DFT results

HSE06@PBE gives the calcium aluminum hafnium oxide CaAl2HfO6 [#121] a calculated direct band gap of 4.990 eV.
LDA predicts that marcasite-type FeSe2 [#58] has a calculated direct band gap of 0.927 eV.
GW (G0W0@PBEsol) gives GeSi3O8 [Immm] a calculated direct band gap of 6.581 eV.
HSE06@PBE predicts that the lithium tantalum niobium oxide Li2TaNbO6 [#148] (under 3 GPa) has a calculated direct band gap of 4.893 eV.
HSE06 predicts that the lead hafnium titanium oxide Pb2HfTiO6 [#44] has a calculated direct band gap of 4.225 eV.
PBE0@PBE gives InGaAl2O6 [R3] a calculated direct band gap of 5.512 eV.
AM05 gives TiSiO4 [#187] (+0.5% uniaxial deformation along [11-20]) a calculated direct band gap of 3.867 eV.
WC gives LaBiAl2O6 [I-42m] a calculated direct band gap of 2.594 eV.
PBE predicts that an ultrathin sheet of molybdenum selenide MoSe2 has a calculated direct band gap of 1.589 eV.
rSCAN predicts that GeSi15 [#38] (-2.4% equibiaxial strain in (010)) has a calculated direct band gap of 0.235 eV.
GW (G0W0@LDA) gives rock-salt LiCl (+1% equibiaxial strain in (001)) a calculated direct band gap of 9.097 eV. Experimentally, unstrained LiCl (NaCl structure, Fm-3m) has a band gap of 9.4 eV.
PBE predicts that double perovskite Cs2AgSbCl6 [Fm-3m] (-3% uniaxial strain along [001], other dimensions held) has a calculated direct band gap of 2.332 eV.
PBEsol0 gives HfZrO4 [P21/m] (+2.4% biaxial strain in the (010) plane) a calculated direct band gap of 6.602 eV.
revTPSS predicts that Sn4S7Se [R3m] has a calculated direct band gap of 1.077 eV.
PBE+U+D3(BJ) gives the copper indium aluminum oxide Cu2InAlO4 [#164] a calculated direct band gap of 1.904 eV.
HSE06@PBE predicts that SnGeSi2O8 [#6] (-0.75% equibiaxial strain in (100)) has a calculated direct band gap of 4.417 eV.
PBE0 predicts that the barium calcium hafnium oxide BaCaHf2O6 [#123] (under 5 GPa) has a calculated direct band gap of 6.277 eV.
r2SCANh predicts that the titanium oxide TiO2 [#152] has a calculated direct band gap of 4.824 eV. Measurements on TiO2 (anatase, I41/amd) find a smallest direct gap of 3.5 eV.
r2SCAN predicts that tetragonal SrHfO3 [I4/mcm] has a calculated direct band gap of 4.402 eV. In experiments on SrHfO3 (Pnma), the band gap is 6.1 eV (film, spectroscopic ellipsometry).
HSE06@PBE gives the magnesium zinc selenide MgZnSe2 [#8] a calculated direct band gap of 2.940 eV.
PBEsol gives the hafnium titanium oxide HfTi3O8 [#21] (-1.5% equibiaxial strain in (100)) a calculated direct band gap of 2.206 eV.
PBE gives the indium gallium oxide InGaO3 [#8] a calculated direct band gap of 1.114 eV. When InGaO3 (β-Ga2O3 type, C2/m) is measured, the band gap is 3.3 eV (approximate).
AM05 gives Cs4LiAgV2O8 [Cm] (+1.5% uniaxial strain along [100]) a calculated direct band gap of 3.196 eV.
GW (G0W0@LDA) predicts that HfNF [F-43m] has a calculated direct band gap of 5.665 eV.
HSE06@PBE predicts that GaAlAsP [#8] has a calculated direct band gap of 2.373 eV.
PBE predicts that wurtzite CdSe [P63mc] (-2% uniaxial strain along [0001]) has a calculated direct band gap of 0.534 eV. Experiment gives unstrained CdSe (P63mc) a band gap of 1.7 eV (300 K).
WC predicts that the yttrium scandium indium nitride YScInN3 [#107] has a calculated direct band gap of 0.583 eV.
r2SCAN gives β-Si3N4 (+3% equibiaxial strain in (11-20)) a calculated direct band gap of 4.690 eV. In experiments on unstrained Si3N4 (Fd-3m), the band gap is 5.05 eV.
PBEsol+D3 gives Ga8TeSe7 [P3m1] (-0.8% biaxial strain in the (0001) plane) a calculated direct band gap of 0.544 eV.
GW (G0W0@PBEsol) predicts that the sodium oxide NaO [#189] (-2.4% equibiaxial strain in (11-20)) has a calculated direct band gap of 5.613 eV.
LDA gives the indium gallium aluminum phosphide InGa2AlP4 [#38] ((100)-plane biaxial strain: -3%, cell clamped out of plane) a calculated direct band gap of 1.082 eV.
PBE gives ScIn2GaO6 [R3] a calculated direct band gap of 2.416 eV.